First-principles data

With TASK, we obtain for Al7P6Sb (Cm) (at 2 GPa) (remark: doubtful) a conduction-band effective mass of 0.31 mₑ. With DFT-HSE06, we obtain for monoclinic HgPd₅ (C2/m) a calculated energy gap of 0.0 eV. Calculations on orthorhombic Co₄Fe₄NiPt (Amm2) (pressure: 5 GPa) with v2-sregTM yield a net magnetic moment μ of 1.8 μ_B/atom. With DFT-r2SCAN, we obtain for monoclinic Mn₃O₈Te (P2) a cell parameter a of 4.500 angstrom, a b-axis lattice constant of 5.503 angstrom, a c-axis lattice parameter of 4.950 angstrom, a mass density of 5.696 g/cm³, an average nearest-neighbour interatomic distance of 1.922 angstrom and an interaxial angle β in the conventional cell of 91.08 °. Calculations on tetragonal Au₄Ge (I4̄2m) (in the unit cell of Au₄Si) with v2-sregTM yield an average DOS within approximately ±0.2 eV of the Fermi level of 0.120 states/eV per atom. With rev-vdW-DF2, we obtain for rhombohedral Te₂Zr (R3̄m) a ΔEf of -0.9 eV per atom. As measured, Te2Zr (P-3m1) has a formation enthalpy of -294.1 kJ/mol (powder, 298.15 K, fluorine combustion calorimetry). Calculations on trigonal AsGa₆N₂P₃ (P3m1) (under +4.5% shear between [11̄00] and [0001]) with optPBE-vdW yield a calculated energy gap of 0.0 eV. Calculations on cubic Ag₂AlBr₆Na (Fm3̄m) with PET-MAD-S 1.6 (machine-learned potential) yield a mean atomic volume of 28 Å3/atom.